DFT results

Task: estimate the hybrid DFT (HSE06) result for niobium(II) sulfide (#187) (ε_[1-100] = +0.75%, uniaxial).
Answer: computed band gap 0.0 eV

Q: What does hybrid DFT (HSE06) give for anticotunnite dilithium oxide ((100) in-plane biaxial strain of -3%)?
A: The computed band gap is 8.1 eV.
When unstrained Li2O (Fm-3m) is measured, the band gap is 8.0 eV.

Task: estimate the hybrid DFT (HSE06) result for BiSb3Y4 (#65) (2 GPa).
Answer: computed band gap 0.0 eV

Q: What does B1WC give for PbMg2Se2Te (P3m1)?
A: The computed band gap is 1.3 eV.